Computed values

Task: estimate the M08-SO result for InGaS3 (P61).
Answer: calculated smallest direct gap 5.198 eV
When it is measured, the band gap is 2.73 eV (imaging spectroscopic ellipsometry).

Q: What does PBEsol give for La2CdZnP2O2 (P-4m2)?
A: The bulk modulus is 78 GPa.

Task: estimate the PET-OMat-S (machine-learned potential) result for MgNbFe2 (Fm-3m).
Answer: volume 14 Å³ per atom

Q: What does DD-r2SCANH give for K2CN2 (I4/mmm)?
A: The calculated band gap is 5.4 eV.

Task: estimate the r²SCAN result for LaWO4 (Cmmm).
Answer: elastic Debye temperature 363.1 K

Q: What does BEEF-vdW give for Zr2Sn (P63/mmc)?
A: The calculated band gap is 0.0 eV.

Task: estimate the r2SCAN+rVV10 result for BaNi3Si (P4/nmm) (on the lattice of BaAu3Si).
Answer: density of states within about 0.2 eV of the Fermi level 0.273 states/eV per atom, spin polarisation near the Fermi level -49.22 % and largest spin moment on one atom 0.800 μB

Q: What does HSE06 give for Ti3Pt4 (I4/mmm)?
A: The density of states within about 0.2 eV of the Fermi level is 0.443 states/eV per atom.

Task: estimate the optB88-vdW result for C12H8Br2AuN4 (P-1).
Answer: calculated band gap 0.0 eV

Task: estimate the r²SCAN result for Pd6CoNi2Sn3 (C2/m).
Answer: density of states within about 0.4 eV of the Fermi level 0.409 states/eV per atom, spin polarisation near the Fermi level -11.31 % and largest spin moment on one atom 1.948 μB

Q: What does PBEsol give for Cs2U2O7 (C2/m) (biaxially strained by +2.25% in the (001) plane, cell otherwise fixed)?
A: The lowest optical phonon at the zone centre (negative if imaginary) is 33.80 cm⁻¹, the mean electronic relative permittivity is 3.995 and the long-wavelength refractive index (mean over directions) is 1.999.

Task: estimate the HSE06 result for In4AlPSb4 (R3m) (remark: doubtful: it includes the strain energy of another functional's geometry).
Answer: energy of formation -0.2 eV per atom

Q: What does MGGAC give for NbIrGa5 (P4/mmm)?
A: The density of states within about 0.2 eV of the Fermi level is 0.461 states/eV per atom.

Q: What does SOGGA give for Sr2Pd4As3Bi (P-4m2)?
A: The volume is 20 Å³ per atom.

Task: estimate the r²SCAN result for LaIrGaSi (Cmcm).
Answer: calculated band gap 0.0 eV

Q: What does PBEsol give for RbSmO2 (R-3m) (-0.75% uniaxial deformation along [0001])?
A: The volume is 18 Å³ per atom.
As measured, unstrained RbSmO2 (R-3m) has a volume of 18.23 Å³/atom (diffraction).

Task: estimate the rVV10 result for UO2Cl2 (R-3m).
Answer: volume 20 Å³ per atom
As measured, UO2Cl2 (Pnma) has a volume of 20.99 Å³/atom (diffraction).

Task: estimate the HSE06 result for MnGe4S5 (I4) (antiferromagnetic order between adjacent (001) planes).
Answer: net moment 0.0 μB per atom

Q: What does AM05 give for URuGa (P-62m)?
A: The density of states within about 0.2 eV of the Fermi level is 1.839 states/eV per atom, the spin polarisation near the Fermi level is 49.51 % and the largest spin moment on one atom is 1.321 μB.

Q: What does MACE-MPA-0 (machine-learned potential) give for YbPd3B2 (P6/mmm)?
A: The energy of formation is -0.4 eV per atom.

Q: What does WC give for TiIr (P4/mmm) (-0.8% uniaxial deformation along [001])?
A: The volume is 15 Å³ per atom.
In the lab, unstrained TiIr (P4/mmm) shows a volume of 14.74 Å³/atom (diffraction).

Task: estimate the HSE06@PBE result for Ba2BiTaO6 (Amm2).
Answer: calculated smallest direct gap 1.731 eV
As measured, Ba2BiTaO6 (R-3) has a band gap of 3.2 eV (film, 40 nm, optical absorption).

Q: What does PBEsol give for K2CrSe2 (Ibam) (remark: not the ground state; without LO-TO splitting)?
A: The top optical phonon is 231 cm⁻¹.

Q: What does MS-PBEl give for In2AlSe4 (I-42m)?
A: The volume is 31 Å³ per atom.

Task: estimate the r²SCAN result for Lu3CuO6 (P-1) (-3% uniaxial deformation along [010]) (remark: doubtful).
Answer: hole mass (harmonic mean over directions) 1.246 m_e

Q: What does r2SCAN+rVV10 give for alpha-NiMoO4 (C2/m)?
A: The net moment is 0.3 μB per atom.

Q: What does r²SCAN give for NiSe2 (C2/m)?
A: The volume is 18 Å³ per atom.
As measured, NiSe2 (Pa-3) has a volume of 17.65 Å³/atom (diffraction).

Q: What does HSE06 give for Gd2CN2O2 (P-3m1) (biaxial ε∥ = -0.8%, (0001) plane)?
A: The largest spin moment on one atom is 6.844 μB.

Task: estimate the r²SCAN result for MoWO6 (P4mm) (-2% biaxial strain in the (001) plane).
Answer: volume 14 Å³ per atom

Q: What does MN15 give for InAl4BN6 (Cm)?
A: The calculated band gap is 5.4 eV.

Q: What does r2SCAN+D3(BJ) give for C5P4 (R3c)?
A: The energy of formation is 1.1 eV per atom.

Q: What does HSE06 give for Nb2Mo2Cr6CoNi (P2/m)?
A: The energy of formation is 0.7 eV per atom.